Simulation summary

## Mg2Cd3O5 (R3m)
GGA-PBEsol results
volume per atom: 14.5 A^3/atom

## tetragonal O4 Sb1 W1 (I41/a, No. 88)
PET-OMat-S (machine-learned potential) results
volume per atom: 13.1 A^3/atom

## monoclinic C1 O6 Si2 (C2, No. 5)
MACE-MPA-0+D3(BJ) (machine-learned potential) results
volume per atom: 10.5 A^3/atom

## hexagonal Ge1 Si1 (P63/mmc, No. 194)
GGA-PBE results
volume per atom: 18.4 A^3/atom

## α-cristobalite SiO2 (P41212)
GGA-PBEsol results
volume per atom: 14.8 A^3/atom
observed: volume 14.27 Å³/atom (diffraction)

## cubic Sb2 Te3 Y4 (P-43m, No. 215)
PET-OMat-S (machine-learned potential) results
volume per atom: 41.1 A^3/atom

## trigonal Ca1 O2 Zn1 (P3m1, No. 156), (0001) plane strained biaxially by -2%
PET-OMat-S (machine-learned potential) results
volume per atom: 11.7 A^3/atom

## tetragonal Al2 B1 N3 (I-4m2, No. 119)
revPBE results
volume per atom: 9.2 A^3/atom

## AlBNP (P-6m2)
PET-OMat-S+D3(BJ) (machine-learned potential) results
volume per atom: 14.3 A^3/atom

## Ti2NbN3 (P-3m1)
SevenNet-l3i5 (machine-learned potential) results
volume per atom: 10.1 A^3/atom

## rhombohedral Li8 O6 Zr1 (R-3, No. 148), external pressure of 9 GPa
WC results
volume per atom: 8.4 A^3/atom

## D03 Fe3Ga
AM05 results
volume per atom: 11.3 A^3/atom
observed: Fe3Ga (Pm-3m): volume 12.45 Å³/atom (diffraction)

## AgCl (P63mc)
SCAN results
volume per atom: 26.4 A^3/atom
observed: AgCl (Fm-3m): volume 21.33 Å³/atom (diffraction)

## orthorhombic Fe5 Ge1 Tm1 (Pnma, No. 62)
GGA-PBE results
volume per atom: 13.8 A^3/atom

## tetragonal C2 Si1 Sn1 (P-4m2, No. 115), (110) plane strained biaxially by +3%
PBE+D3 results
remark: doubtful
volume per atom: 13.4 A^3/atom

## cubic Co1 Fe1 (Pm-3m, No. 221), uniaxial strain ∥ [111]: +2%
MACE-MPA-0 (machine-learned potential) results
volume per atom: 11.8 A^3/atom
observed: unstrained Co1 Fe1 (Pm-3m): volume 11.66 Å³/atom (diffraction)

## rhombohedral Au2 I1 O3 (R-3m, No. 166)
GGA-PBEsol results
volume per atom: 16.9 A^3/atom

## trigonal Te, (0001) plane strained biaxially by +2%
PET-MAD-S 1.6+D3(BJ) (machine-learned potential) results
volume per atom: 35.7 A^3/atom
observed: unstrained Te (P3121): volume 34.00 Å³/atom (diffraction)

## tetragonal Mg5 Se4 Te1 (I-4m2, No. 119)
GGA-PBE results
volume per atom: 28.3 A^3/atom

## trigonal F6 Li2 Mn1 (P-31c, No. 163), uniaxial strain ∥ [0001]: +1.5%
GGA-PBE results
volume per atom: 11.0 A^3/atom
observed: unstrained F6 Li2 Mn1 (P-3m1): volume 10.44 Å³/atom (diffraction)

## beta-MoSi2, (0001) plane strained biaxially by +3.6%
PET-OMAD-S (machine-learned potential) results
volume per atom: 13.8 A^3/atom
observed: unstrained MoSi2 (I4/mmm): volume 13.42 Å³/atom (diffraction)

## orthorhombic C1 Fe2 Si1 Y1 (Cmcm, No. 63)
GGA-PBE results
volume per atom: 13.2 A^3/atom

## tetragonal Ba2 O6 Sn1 Ti1 (P4/mmm, No. 123)
MACE-MPA-0 (machine-learned potential) results
volume per atom: 13.8 A^3/atom

## rhombohedral In1 N2 Sc1 (R-3m, No. 166)
GGA-PBEsol results
volume per atom: 11.9 A^3/atom